First-principles data

crystal, space group, case, theory, remark, IP [eV], measured
KRhSe2, R-3m, "(11-20) surface, 9.6 Å film", HSE06 hybrid DFT, -, 4.10, -
MgNiO3, R-3, "(0001) surface, 18.0 Å film", HSE06 hybrid DFT, doubtful: the cell may not be fully relaxed, 8.51, -
Rb2HOBr, P2_1/m, "(010)-oriented surface, thickness t = 11.0 Å", HSE06 hybrid DFT, -, 5.48, -
Pt4S3Se5, -, "Bi substituting for Pt (site 4 of 4) in a sheet, 8.33% Bi", DFT (PBEsol), doubtful, 4.94, -
cesium indium bismuth iodide (Cs2InBiI6), R-3, "(10-10)-oriented surface, thickness t = 10.2 Å", BEEF-vdW, -, 5.39, -
cesium vanadium sulfide (CsVS3), -, "slab model of the (100) surface, about 10 Å thick, orientation given in the ordered crystal's axes, with oxygen in place of the outermost sulfur", r2SCAN meta-GGA, doubtful, 3.72, -
Pb2CGe, R3m, "(11-20)-oriented surface, thickness t = 4.0 Å", PBEsol+D3(BJ), -, 4.48, -
CuC4NH3I, P-1, "2D sheet, 2-layer slab", DFT-LDA, -, 4.51, -
Ag2RaSiSe4, I222, "(001)-oriented surface, thickness t = 12.5 Å", r2SCAN meta-GGA, -, 4.89, -
Hg2MgSSe2, Cmc2_1, "(010)-oriented surface, thickness t = 7.3 Å", r2SCAN meta-GGA, -, 5.97, -
indium gallium arsenide (InGa2As3), C222_1, "(110)-oriented surface, thickness t = 11.0 Å", DFT (PBEsol), -, 4.71, -
Ge2SSe, Pmc2_1, "2D sheet, 3-layer slab", rev-vdW-DF2, doubtful, 4.62, "Ge2SSe (alloy, Pnma): ionisation energy 5.6 eV (XPS)"
lithium metazirconate (Li2ZrO3), Cmmm, "(100)-oriented surface, thickness t = 10.5 Å", DFT-LDA, -, 5.32, -
UPb2TeO8, P21/c, "(001) surface, 7.9 Å film", r²SCAN+rVV10, -, 6.16, -
Ge2AlTaO6, R3, "2D sheet, 1 layer thick", rev-vdW-DF2, -, 6.01, -
AuAsTe4, C2/m, "(010)-oriented surface, thickness t = 6.3 Å", r2SCAN meta-GGA, -, 5.02, -